{"formula": "SnSi7", "sg": "Cm", "xc": "MACE-MPA-0 (machine-learned potential)", "V/N [Å³ per atom]": 22.2}
{"formula": "γ-BeLi₂O₄Si", "case": "biaxially strained by -1.5% in the (001) plane", "xc": "SevenNet-0 (machine-learned potential)", "V/N [Å³ per atom]": 9.2, "expt.": "unstrained BeLi2O4Si (Pc): volume 8.88 Å³/atom (diffraction)"}
{"formula": "O₆SrV₂", "sg": "Fm-3m, cubic", "xc": "PET-MAD-S 1.6+D3(BJ) (machine-learned potential)", "V/N [Å³ per atom]": 11.5, "expt.": "O6SrV2 (Pnma): volume 12.49 Å³/atom (diffraction)"}
{"formula": "ordered As₀.₅P₁.₅Ga₀.₅Al₀.₅", "sg": "P3m1, trigonal", "xc": "PET-OMat-S (machine-learned potential)", "V/N [Å³ per atom]": 22.5}